Within r2SCAN+rVV10, SnIn₄Te₇ (P-3m1) is found to have a lowest zone-centre optic mode frequency (negative when imaginary) of -44.75 cm⁻¹. Within PET-OMat-S (machine-learned potential), CaIn₂SnO₆ (R3) is found to have a cell volume per atom of 13.5 Å^3/atom. Within SevenNet-0+D3(BJ) (machine-learned potential), KAl₂F₇ (Cmmm) (remark: without LO-TO splitting) is found to have an ω_max(Γ) of 632 cm⁻¹. montroydite (HgO) (Pnma) (+2% biaxial strain in the (001) plane) was studied in HSE06+D3, where its lattice parameter along the a axis equals 6.781 Å, its lattice constant b equals 5.831 Å, its length of lattice vector c equals 3.565 Å, its calculated density equals 10.21 g cm⁻³, its average nearest-neighbor distance equals 2.029 Å and its shortest center-to-vertex distance in the Hg coordination polyhedron equals 2.029 Å. Measurements on HgO (Pnma) find a = 6.613, b = 5.521, c = 3.522 Å (diffraction, on the paper's own axes). Measurements on unstrained HgO (Pnma) find a density of 11.14 g/cm³ (293 K, red form).